Crystal; Space group; System; measured; Theory; Remark; Result
Mo10Si5P; C2; neutral Mo vacancy (15-fold site), 32-atom cell; -; r2SCAN meta-GGA; -; density of states within about 0.4 eV of the Fermi level 0.604 states/eV per atom
RhPdZnAl; P4mm; (110) surface, 6.4 Å film; -; DFT-LDA; -; work function 5.02 eV
Zr6FeSi2; P31m; neutral Fe-on-Si antisite, 27-atom cell; -; r2SCAN meta-GGA; -; "mean outward shift of the defect site's first shell of neighbours 0.018 Å; largest shift of a host atom 0.216 Å"
CaMn₂Bi₂; P2₁/m; -; -; HSE06 hybrid DFT; not the ground state; energy of formation -0.39 eV/atom
Ca₅PdAg₄; P4/mmm; -; -; r2SCAN+D3(BJ); doubtful: it includes the strain energy of another functional's geometry; energy of formation -0.35 eV/atom
CaMg₃Ti₄O₁₂; Pm; -; -; MACE-MPA-0 (machine-learned potential); doubtful: the cell and its end members may not have kept one structure; energy of mixing from CaTiO3 and MgTiO3 in the Pnma structure 13.77 meV/atom
24R-SiC; -; Cl_{C} defect (site 3 of 8), 3.12% Cl-doped; undoped SiC (24-layer polytype, R3m): band gap = 2.73 eV (the lowest indirect exciton gap, at an unstated temperature); HSE06 hybrid DFT; doubtful; "computed widest gap near the Fermi level 1.412 eV; net spin moment of the cell 0.000 μB; largest spin moment on one atom 0.000 μB"
Ag₄CdHgBr₈; Amm2; -; -; LAK; -; computed band gap 1.90 eV
Zn2WMoN4; P-6m2; (11-20) surface, 5.8 Å film; -; DFT (PBEsol); doubtful; work function 4.08 eV
ScTeS; Cmcm; I_{Te} defect, substitution level 1/12; -; PET-OMat-S (machine-learned potential); -; substitution energy -0.26 eV
Zr₂Se; P6₃/mmc; -; -; DFT (PBEsol); -; density of states within about 0.4 eV of the Fermi level 0.598 states/eV per atom
MgPb₄S₂Se₃ (11-20); R3m; film 6.2 angstroms in thickness; -; DFT (PBEsol); doubtful: the cells may differ in a second way, such as a distortion that only some of them made, so their differences needn't come from the stated change; electron affinity 4.13 eV
Rh₂Pt (100); I4/mmm; film 9.5 angstroms in thickness; -; rev-vdW-DF2; -; computed band gap 0.00 eV
HBiSe₂O₆; Cc; -; -; r2SCAN+D3(BJ); -; mean electron mass 1.28 m_e
Ba₂SrCaTe₄; P2/m; As_{Te} defect (next to 3 Ba, 2 Ca and 1 Sr), 12.5% As-doped; -; vdW-DF2; -; "net spin moment of the cell 0.905 μB; largest spin moment on one atom 0.583 μB"
TiRu₂Ni; P4/mmm; -; -; r2SCAN+rVV10; -; volume 13.0 Å³/atom
Ca₄Pd₂N (100); I4/mmm; film 11.7 angstroms in thickness; -; r2SCAN meta-GGA; doubtful: it includes the strain energy of another functional's geometry; surface energy 0.66 J/m2
Al3B5N5P3; Cm; neutral B interstitial, 32-atom cell; -; DD-PBE0; -; "computed widest gap near the Fermi level 1.473 eV; computed gap between filled and empty levels 0.000 eV"
Ga₃B₂P₃Sb₂; R3m; Al_{Ga} defect (next to 3 P), 8.33% Al-doped; -; MS-B86bl; doubtful: differences from other cells or methods may come from unequal k-meshes, smearings or other settings; density of states within about 0.4 eV of the Fermi level 0.118 states/eV per atom
Ta₂WMoO₁₁; R3m; sheet, 2-layer slab; -; TPSS; -; mean electron mass 0.59 m_e
SnSi6CGe6; Cm; As substituting for Ge (site 6 of 6), 1 in 18; -; DFT (PBEsol); -; substitution energy -0.14 eV
MgZn4S3Te2; R3m; B substituting for Zn (site 4 of 4), 6.25% B; -; r2SCAN+D3(BJ); doubtful; "computed widest gap near the Fermi level 0.329 eV; computed gap between filled and empty levels 0.000 eV"
Zr3N2; Immm; -; -; DFT (PBEsol); -; "density of states within about 0.4 eV of the Fermi level 0.433 states/eV per atom; shear modulus (Hill average) 112.5 GPa; Young's modulus (Hill average) 283.1 GPa; Poisson's ratio (Hill average) 0.258; longitudinal speed of sound in a polycrystal 7.015 km/s; transverse speed of sound in a polycrystal 4.009 km/s"
Pd₁₄CuBi; Amm2; V_{Pd}⁰ defect (site 3 of 7), supercell size: 32 atoms, reference: pure elements; -; MS-PBEl; doubtful: it includes the strain energy of another functional's geometry; defect formation energy 1.09 eV
MgTi₄N₅ (001); Immm; film 22.4 angstroms in thickness; -; r2SCAN+rVV10; -; density of states within about 0.2 eV of the Fermi level 0.367 states/eV per atom
MgZr₃Ti₂; P4/mmm; -; -; r2SCAN meta-GGA; -; "lattice constant a 3.051 Å; lattice constant c 13.71 Å; density 5.123 g/cm³; mean distance to the nearest neighbour 3.008 Å; shortest distance between two atoms 2.987 Å"
spinel MgSc₂Se₄; -; -; -; rev-vdW-DF2; -; energy of formation -1.62 eV/atom
Mn₂Co₃Si (010); Cmmm; film 6.0 angstroms in thickness; -; HSE06 hybrid DFT; -; net moment 1.86 μB/atom
ZrAuAl₂; P4/mmm; -; -; DFT (PBEsol); -; density of states within about 0.4 eV of the Fermi level 0.399 states/eV per atom
Cd₃HgSe₃Te; P3m1; Sb_{Cd} defect (site 1 of 3), 16.7% Sb-doped; -; rev-vdW-DF2; -; computed gap between filled and empty levels 0.000 eV
V₁₁Co; Immm; -; -; r2SCAN meta-GGA; -; density of states within about 0.4 eV of the Fermi level 1.233 states/eV per atom
Rh₃Sn₄ (10-11); R-3m; film 10.5 angstroms in thickness; -; HSE06 hybrid DFT; doubtful: it includes the strain energy of another functional's geometry; surface energy 1.02 J/m2